DFT results

Task: estimate the LDA result for rock-salt NaF (Fm-3m) (at 6 GPa).
Answer: arithmetic mean of the Voigt and Reuss shear moduli 43.74 GPa, Hill-averaged Young's modulus 112.7 GPa, elastic stiffness coefficient c11 199.6 GPa, elastic stiffness coefficient c12 33.48 GPa and elastic stiffness coefficient c44 27.62 GPa
In experiments on NaF (Fm-3m) at ambient pressure, the shear modulus is 31.2 GPa (isotropic average of measured elastic constants), the Young's modulus is 77 GPa (polycrystal, 298 K), the C11 is 96.3 GPa (single crystal, 300 K) and the C44 is 28.99 GPa (4.2 K). In experiments on NaF (NaCl structure, Fm-3m) at ambient pressure, the C12 is 24.3 GPa (single crystal, 298 K, adiabatic, ultrasonic).